Calculated properties

With r2SCAN+D3(BJ), we obtain for Hf2TeSH2Br2 (space group Pm) a strong-absorption onset (α = 10 μm⁻¹) of 2.281 eV, a R(589 nm) of 29.55 %, an optical constant n at 589 nm of 3.379, an imaginary part of the refractive index at 589 nm of 0.097, an optical constant n at 193 nm of 2.190 and an imaginary part of the refractive index at 193 nm of 1.614.
With DFT-PBEsol, we obtain for Lu3FeO6 (space group Cmc21) a strong-absorption onset (α = 10 μm⁻¹) of 2.815 eV, a R(589 nm) of 20.49 %, an optical constant n at 589 nm of 2.649, an imaginary part of the refractive index at 589 nm of 0.104, an optical constant n at 193 nm of 2.272 and an imaginary part of the refractive index at 193 nm of 0.858.
Calculations on CuCdHgGaS4 (space group I-4) (on the lattice of CuCdHgGaSe4) with optB88-vdW yield a calculated VBM–CBM gap of 0.00 eV.
With DFT (LDA), we obtain for Sc6Zn5In (space group Cmmm) a cell volume per atom of 17.8 A^3/atom.
Calculations on rhombohedral graphite (carbon) (space group R-3m) (+1% uniaxial strain along [11-20]) with DFT-r2SCAN yield a R(589 nm) of 27.31 %, an optical constant n at 589 nm of 2.517, an imaginary part of the refractive index at 589 nm of 1.217, an optical constant n at 193 nm of 0.842 and an imaginary part of the refractive index at 193 nm of 0.606. As measured, unstrained C (diamond, Fd-3m) has a refractive index of 2.4 (293 K).
Calculations on Nb6Si2BC (space group C2/m) with vdW-DF-cx yield a calculated VBM–CBM gap of 0.00 eV.
With DFT-r2SCAN, we obtain for YZrGe (space group I4/mmm) an electronic DOS in a window of about ±0.2 eV centered on the Fermi energy of 1.066 states/eV per atom.
Calculations on MoAg (space group R-3m) with rSCAN yield a heat of formation of 0.54 eV atom⁻¹.
With DFT-r2SCAN, we obtain for A15 Ta3Au (space group Pm-3n) (-1.2% uniaxial strain along [110]) a cell volume per atom of 17.7 A^3/atom. Experimentally, unstrained Ta3Au (Pm-3n) has a volume of 17.78 Å³/atom (diffraction).
With PET-OMAD-S (machine-learned potential), we obtain for Ga8C4S2TeSe (space group Imm2) a heat of formation of 0.34 eV atom⁻¹.
With TPSS, we obtain for Ta2Se5 (space group C2/c) (remark: doubtful: it includes the strain energy of another functional's geometry) a heat of formation of -0.52 eV atom⁻¹.
Calculations on Sr2Zn3Al (space group P-6m2) with PET-OMAD-S (machine-learned potential) (remark: without LO-TO splitting) yield a highest phonon wavenumber at q = 0 (without LO–TO splitting) of 253 cm^-1.